Computed values

We ran EAM (force field) on the Co-Ni-Cu compound Co$_{2}$Ni$_{2}$Cu$_{3}$ (Imm2) (external pressure of 16 GPa) and found that its average volume per atom is 10.4 Å³/atom.

When Lu$_{5}$Se$_{4}$S (I4/mmm) is calculated with r2SCAN meta-GGA, the average volume per atom is 21.7 Å³/atom.

When the calcium bismuth sulfide CaBi$_{2}$S$_{4}$ (I422) is calculated with MS2, the average volume per atom is 25.5 Å³/atom.

We ran SevenNet-0 (machine-learned potential) on Ge$_{6}$SiO$_{8}$ (F-43m) and found that its average volume per atom is 16.5 Å³/atom.

When Ruddlesden–Popper Li$_{2}$SrNb$_{2}$O$_{7}$ (I4/mmm) (+0.5% biaxial strain parallel to (001)) is calculated with HSE06 hybrid DFT, the average volume per atom is 11.8 Å³/atom. As measured, unstrained Li2SrNb2O7 (I4/mmm) has a volume of 11.76 Å³/atom (diffraction).

When VTeS (P2/m) (spin-restricted) is calculated with rVV10, the average volume per atom is 21.7 Å³/atom.

We ran HSE06 hybrid DFT on AgAu2Al3In (Amm2) and found that its average volume per atom is 18.1 Å³/atom.

When the Zr-Ir compound ZrIr$_{8}$ (I4/mmm) is calculated with GFN1-xTB (tight binding), the average volume per atom is 16.6 Å³/atom.